Simulation summary

Formula, Space group, System, experimental value, Method, Remark, Result
InAs, "F-43m, cubic", "under uniaxial tension along [110], all other stress components relaxed", -, r2SCAN, on a k-mesh that may miss the band edges, calculated band gap (at 0% tensile strain) 0.00 eV; calculated band gap (at 1% tensile strain) 0.00 eV; calculated band gap (at 2.5% tensile strain) 0.00 eV; calculated band gap (at 5% tensile strain) 0.12 eV; calculated band gap (at 7.5% tensile strain) 0.18 eV; calculated band gap (at 10% tensile strain) 0.24 eV
the Σ5 (310)[001] symmetric tilt grain boundary in rutile TiO2, -, -, -, r2SCAN, "from thin grains and few k-points, so it can be tenths of an eV off; may depend on the cell's size", calculated band gap 2.39 eV
the (-131) twin boundary in monoclinic HfO2, -, -, -, HSE06, "from thin grains and few k-points, so it can be tenths of an eV off", calculated band gap 5.84 eV; highest occupied level relative to the bulk valence band maximum -0.06 eV; lowest empty level relative to the bulk conduction band minimum 0.07 eV
Si, "Fd-3m, cubic", "decohesion at a (111) layer of interstitial lithium atoms, lithium sheet concentration 1.95/nm², equivalent to 1 in every 4 primitive planar cells, neutral supercell, split at an interlayer distance of 2.36 Å", -, r2SCAN, on a k-mesh that may miss the band edges, "calculated band gap (rigidly separated, far apart) 0.00 eV"
GaAs, F-43m, "in biaxial tension in (111), equal strains in the plane, free along its normal", -, HSE06 on r2SCAN geometries, on a coarse k-mesh that may miss the band edges, band gap (at r2SCAN's highest stress) 0.00 eV
AlN, "P6_3mc, hexagonal", "hexagonal wurtzite, hydrostatic pressure held at 4 GPa, shear in the (0001)[1-100] system, other stresses kept at their hydrostatic values, stress and strain zeroed after pressurization", -, HSE06 on r2SCAN geometries, on a coarse k-mesh that may miss the band edges, band gap (at r2SCAN's highest stress) 4.69 eV
Σ3(771)/(113)[1-10] asymmetric tilt GB in diamond cubic Ge, -, -, -, HSE06, "from thin grains and few k-points, so it can be tenths of an eV off; a lower structure may exist", calculated band gap 0.32 eV; highest occupied level relative to the bulk valence band maximum 0.04 eV; lowest empty level relative to the bulk conduction band minimum -0.33 eV
Σ3 (0001) twin boundary in corundum Al2O3, -, -, -, HSE06, "from thin grains and few k-points, so it can be tenths of an eV off", calculated band gap 7.95 eV; highest occupied level relative to the bulk valence band maximum 0.11 eV; lowest empty level relative to the bulk conduction band minimum -0.10 eV
Σ99 (557)[1-10] symmetric tilt grain boundary in rock-salt MgO, -, -, -, HSE06, "from thin grains and few k-points, so it can be tenths of an eV off; the two grains' band edges are offset, which narrows the gap", calculated band gap 5.09 eV; highest occupied level relative to the bulk valence band maximum 0.37 eV; lowest empty level relative to the bulk conduction band minimum -0.90 eV
C, "Fd-3m, cubic", "under uniaxial tension along [100], all other stress components relaxed", -, r2SCAN, on a k-mesh that may miss the band edges, calculated band gap (at 12.5% tensile strain) 2.59 eV; calculated band gap (at 15% tensile strain) 2.31 eV; calculated band gap (at 17.5% tensile strain) 2.05 eV; calculated band gap (at 20% tensile strain) 1.80 eV; calculated band gap (at 22.5% tensile strain) 1.58 eV; calculated band gap (at 25% tensile strain) 1.36 eV
BN, "F-43m, cubic", -, "band gap = 6.2 eV (zincblende, 298 K)", r2SCAN, on a k-mesh that may miss the band edges, calculated band gap 4.98 eV
SiC, "P6_3mc, hexagonal", "4H, loaded perpendicular to the (10-10) planes, transverse cell dimensions clamped", -, HSE06 on r2SCAN geometries, on a coarse k-mesh that may miss the band edges, band gap (at r2SCAN's highest stress) 1.93 eV
ZnO, "P6_3mc, hexagonal", "hexagonal wurtzite, shear plane (11-22), shear direction [-1-123], cell otherwise free to deform", -, HSE06 on r2SCAN geometries, on a coarse k-mesh that may miss the band edges, band gap (at r2SCAN's highest stress) 2.28 eV
AlAs, "F-43m, cubic", "under uniaxial tension along [111], all other stress components relaxed", -, r2SCAN, on a k-mesh that may miss the band edges, calculated band gap (at 0% tensile strain) 1.81 eV; calculated band gap (at 1% tensile strain) 1.78 eV; calculated band gap (at 2.5% tensile strain) 1.72 eV; calculated band gap (at 5% tensile strain) 1.61 eV; calculated band gap (at 7.5% tensile strain) 1.49 eV; calculated band gap (at 10% tensile strain) 1.27 eV
GaN, P63mc, "wurtzite structure, in compression along [0001], other stresses relaxed", -, r2SCAN, on a k-mesh that may miss the band edges, calculated band gap (at 0% compressive strain) 2.31 eV; calculated band gap (at 0.8% compressive strain) 2.36 eV; calculated band gap (at 2% compressive strain) 2.37 eV; calculated band gap (at 4% compressive strain) 2.37 eV; calculated band gap (at 6% compressive strain) 2.36 eV; calculated band gap (at 8% compressive strain) 2.35 eV
CaF2, "Fm-3m, cubic", "cleavage along the (311) plane, cubic fluorite, fluorine-terminated on both sides of a puckered cut with a 0.82 Å interlock", -, r2SCAN, "this cut was chosen for its relaxed work, and a flat one may break fewer bonds; on a k-mesh that may miss the band edges", calculated band gap (at a rigid opening of 1.05 Å) 6.22 eV; calculated band gap (at a rigid opening of 1.4 Å) 5.84 eV; calculated band gap (at a rigid opening of 1.9 Å) 5.60 eV; calculated band gap (at a rigid opening of 2.6 Å) 5.59 eV; calculated band gap (at a rigid opening of 3.6 Å) 5.74 eV
RuSi, "Pm-3m, cubic", "free-standing [110] nanowire (d = 0.48 nm), 6 atoms per unit cell, composition Ru3Si3", undoped RuSi (P213): band gap = 0.31 eV (activated resistivity), PBEsol + non-self-consistent spin-orbit coupling on rescaled r2SCAN geometries, -, calculated band gap 0.08 eV
NbLiO3, "R3c, rhombohedral", "LiNbO3 structure, under uniaxial tensile stress along [2-1-13]", -, HSE06 on r2SCAN geometries, on a coarse k-mesh that may miss the band edges, band gap (at r2SCAN's highest stress) 4.75 eV
Ga2O3, "C2/m, monoclinic", "cleavage along the (100) plane, β-Ga2O3 structure, b < c < a, β = 104°, cleaved between atomic layers 1.83 Å apart, both surfaces O-terminated", -, r2SCAN, on a k-mesh that may miss the band edges, "calculated band gap (rigidly separated, far apart) 2.68 eV"
InP, F-43m, "cleavage through a sheet of interstitial H in the (110) plane, 4.05 H per nm² or 1 per primitive cell of the plane, neutral cell, cut between atomic planes 2.09 Å apart, with In and P outermost on both sides", -, r2SCAN, on a k-mesh that may miss the band edges, calculated band gap (at a rigid opening of 2.2 Å) 0.00 eV
LiTaO3, R3c, "LiNbO3-type structure, in compression along [10-10], other stresses relaxed", -, HSE06 on r2SCAN geometries, past the first instability in r2SCAN; on a coarse k-mesh that may miss the band edges, band gap (at r2SCAN's highest stress) 3.99 eV
(120) twin boundary in the monoclinic phase of ZrO2, -, -, -, HSE06, "from thin grains and few k-points, so it can be tenths of an eV off", calculated band gap 5.25 eV; highest occupied level relative to the bulk valence band maximum 0.08 eV; lowest empty level relative to the bulk conduction band minimum 0.10 eV
TiSi2, Fddd, "free-standing 0.58 nm diameter [100] nanowire, with a the shortest axis and c the longest, 9 atoms per repeat, as Ti3Si6", "undoped TiSi2 (Fddd): band gap = 0 eV (a metal, no gap)", PBEsol on rescaled r2SCAN geometries, partly reconstructed from the ideal cut, calculated band gap 0.08 eV
SiO2, P3121, "α-quartz structure, in hydrostatic tension", -, r2SCAN, the structure may change to another form before the highest stress; on a k-mesh that may miss the band edges, calculated band gap (at 10% mean linear strain) 4.82 eV; calculated band gap (at 12% mean linear strain) 4.21 eV; calculated band gap (at 14% mean linear strain) 3.57 eV; calculated band gap (at 16% mean linear strain) 2.91 eV; calculated band gap (at 18% mean linear strain) 2.25 eV; calculated band gap (at 18.5% mean linear strain) 2.09 eV
Pd2Si, P-62m, "free-standing 0.58 nm diameter [2-1-10] nanowire, 12 atoms per repeat, as Pd8Si4", "undoped Pd2Si (P-62m): band gap = 0 eV (a metal, no gap)", r2SCAN, partly reconstructed from the ideal cut, calculated band gap 0.04 eV